| Crystal | Space group | System | Theory | Remark | Result | lab value |
|---|---|---|---|---|---|---|
| Al1 Mo1 Ti1 | F-43m, no. 216 | - | r²SCAN | - | mean atomic volume 19 Å3/atom | - |
| B2 YRh | Pm-3m, no. 221 | pressure: 2 GPa | SevenNet-l3i5 (machine-learned potential) | - | mean atomic volume 20 Å3/atom | YRh (Pm-3m) at ambient pressure: volume = 19.77 Å³/atom (diffraction) |
| Hf1 Ni1 Si4 | P2/c, no. 13 | pressure: 12 GPa | r²SCAN | - | electronic DOS in a window of about ±0.4 eV centered on the Fermi energy 0.349 states/eV per atom | - |
| GST-124 | - | sheet | HSE06@PBE | - | calculated E_gap 0.7 eV | - |
| Cd2 Se1 Te1 | P-4m2, no. 115 | under biaxial strain of -2.4% in the (001) plane | bond-order (force field) | without LO-TO splitting | ω_max(Γ) 224 1/cm | - |
| Cl6 Cs2 Pb1 Sn1 | P4/mmm, no. 123 | under +5.4% shear between [110] and [001] | GGA-PBE | - | calculated E_gap 1.0 eV | - |
| Bi1 O6 Pb1 Sr1 Ta1 | Amm2, no. 38 | ordering with Amm2 symmetry, 100% of pairs unlike | SevenNet-0 (machine-learned potential) | - | E_form -2.1 eV per atom | - |
| ditantalum pentoxide | Pmmn, no. 59 | ε_[001] = -0.75%, uniaxial | GGA-PBEsol | - | longest Ta–X distance (X = first-shell neighbor) 2.198 Å; average lateral strain 0.062 % | - |
| L11 NiCu | R-3m | +1% biaxial strain in the (0001) plane | PET-OMat-S (machine-learned potential) | - | mean atomic volume 11 Å3/atom | - |
| cubic calcium ruthenium trioxide | - | pressure: 2.5 GPa | SevenNet-l3i5 (machine-learned potential) | - | mean atomic volume 12 Å3/atom | CaRuO3 (Pnma) at ambient pressure: volume = 11.29 Å³/atom (diffraction) |
| CoCu2Al2 | R3m | +2% biaxial strain in the (0001) plane | EAM (force field) | - | E_strain 4.801 meV per atom; average in-plane normal stress (+ tensile, − compressive) 2.801 GPa | - |
| Ag11 Cu1 Sn4 | Pm, no. 6 | under biaxial strain of -3% in the (001) plane | GGA-PBE | doubtful: the k-mesh, or the interpolation on it, may be too coarse | electronic DOS in a window of about ±0.4 eV centered on the Fermi energy 0.257 states/eV per atom | - |